With r2SCANh, we obtain for tetragonal CsO2 in I4/mmm a calculated band gap of 1.68 eV. With HSE06, corrected for spin-orbit coupling, we obtain for chalcopyrite ZnSnAs₂ a calculated band gap of 0.56 eV. Experiment gives it a band gap of 0.7 eV (polycrystal, thermal gap from Arrhenius slope of high-temperature conductivity). With HSE06+D3, we obtain for NdGaO₃ in Pnma (remark: 4f levels left out) a calculated band gap of 5.92 eV. Experiment gives it a band gap of 3.8 eV (single crystal). With HSE06, corrected for spin-orbit coupling, we obtain for Ca₃Ga₃TaSi₂O₁₄ in P321 a calculated band gap of 5.86 eV. Calculations on α-quartz GeO2 in P3121 with HSE yield a calculated band gap of 5.48 eV. As measured, it has a band gap of 6.6 eV (hexagonal, quartz type). With LC-ωPBE, we obtain for pyrophanite (MnTiO₃) in R3̄ (on the r2SCAN+U structure) a calculated band gap of 8.89 eV. Calculations on CaZnOS in P6₃mc (on the r2SCAN structure) with B3LYP yield a calculated band gap of 4.41 eV. In experiments on it, the optical gap is 4.5 eV (the peak of the host exciton's band, not its onset, at 10 K, by luminescence excitation spectroscopy, on a powder). With DD-RSH-CAM with r2SCAN's spin-orbit coupling, we obtain for K₄Nb₂S₁₁ in Pca2₁ (on the r2SCAN+rVV10 structure) a calculated band gap of 3.11 eV. With HSE, we obtain for enargite-type Cu₃PS₄ a calculated band gap of 2.47 eV. With G₀W₀@PBE, we obtain for Na₂Ta₄O₁₁ in R3̄c (on the r2SCAN structure) a calculated band gap of 5.19 eV. As measured, Na2Ta4O11 (R-3c) has a band gap of 4.1 eV (powder, UV-vis diffuse reflectance). With G₀W₀@PBE, we obtain for Ba₂SmInSe₅ in Cmc2₁ (on the r2SCAN+rVV10 structure) (remark: 4f levels left out) a calculated band gap of 2.17 eV. Calculations on cubic BaZrO₃ in Pm3̄m with MS2 yield a calculated band gap of 3.48 eV. Experiment gives it a band gap of 5.3 eV (cubic perovskite). Calculations on KInSe2 in C2/c (on the r2SCAN+rVV10 structure) with G₀W₀@r2SCAN yield a calculated band gap of 3.14 eV. Measurements on KInSe2 (C2/c) find a band gap of 2.71 eV (film, UV/visible spectroscopy). With HISS, we obtain for NaYTe4O10 in P42/nbc (on the r2SCAN structure) a calculated band gap of 5.18 eV. Calculations on rock-salt NaBr with vdW-DF-cx yield a calculated band gap of 4.21 eV. Measurements on it find a band gap of 7.1 eV. Calculations on SrCu₂O₂ in I4₁/amd with revTPSS yield a calculated band gap of 1.66 eV. Experimentally, SrCu2O2 (I41/amd) has a band gap of 3.34 eV (polycrystal, spectroscopic ellipsometry). With r2SCANh, we obtain for rock-salt CaS in Fm-3m a calculated band gap of 3.43 eV. In the lab, it shows a band gap of 4.41 eV. Calculations on LaCuOSe in P4/nmm with r2SCANh yield a calculated band gap of 2.61 eV. Experimentally, LaCuOSe (P4/nmm) has a band gap of 2.8 eV (ZrCuSiAs type). Calculations on α-K₂Hg₃Sn₂S₈ with GGA-PBE yield a calculated band gap of 1.44 eV. In experiments on it, the band gap is 2.39 eV (α, orthorhombic). Calculations on AgNbO₃ in Pbcm with HSE yield a calculated band gap of 3.36 eV. When it is measured, the band gap is 2.8 eV (polycrystal, UV-vis absorption). With vdW-DF3-opt2, we obtain for CoB in Pnma a calculated band gap of 0.00 eV. Measurements on CoB (Pnma) find a band gap of 0 eV (a metal, no gap). Calculations on K₂EuSiSe₅ in P2₁/c with B3LYP yield a calculated band gap of 2.39 eV. Measurements on it find a band gap of 2.0 eV (monoclinic). Calculations on Na2Ga2GeS6 in Fdd2 (on the r2SCAN structure) with HSE yield a calculated band gap of 3.88 eV. Experiment gives it a band gap of 3.1 eV (orthorhombic). Calculations on rutile MgF₂ (on the r2SCAN structure) with r2SCAN0 yield a calculated band gap of 10.81 eV. As measured, MgF2 (P42/mnm) has an optical gap of 11.8 eV (single crystal). With vdW-DF2, we obtain for double perovskite Ba₂MgWO₆ in Fm3̄m a calculated band gap of 2.76 eV. With HSE06 with spin-orbit coupling, we obtain for InSb2S4Cl in C2/m (on the r2SCAN+rVV10 structure) a calculated band gap of 2.14 eV. As measured, InSb2S4Cl (C2/m) has a band gap of 1.8 eV (UV-vis diffuse reflectance). With G₀W₀@PBE, we obtain for BaIn₂O₄ in P2₁/c (on the r2SCAN structure) a calculated band gap of 2.80 eV. Experiment gives BaIn2O4 (P21/c) a band gap of 2.8 eV (monoclinic, powder, diffuse reflectance). Calculations on HoFeO₃ in Pnma with r2SCANh (remark: 4f levels left out) yield a calculated band gap of 3.06 eV. Experimentally, it has an optical gap of 2.07 eV (taking the gap as direct, at room temperature, from a Tauc plot of absorbance, on a polycrystal). With r2SCANh, we obtain for GdScO3 in Pnma a calculated band gap of 5.85 eV. Calculations on EuVO₄ in I4₁/amd (on the r2SCAN structure) with HISS yield a calculated band gap of 4.94 eV. Calculations on ZrCl4 in P2/c with HSE yield a calculated band gap of 5.11 eV. With CAM-B3LYP, we obtain for ZnCr2Se4 in Fd-3m (on the r2SCAN structure) a calculated band gap of 3.67 eV. In the lab, it shows an optical gap of 1.28 eV (spinel, absorption edge).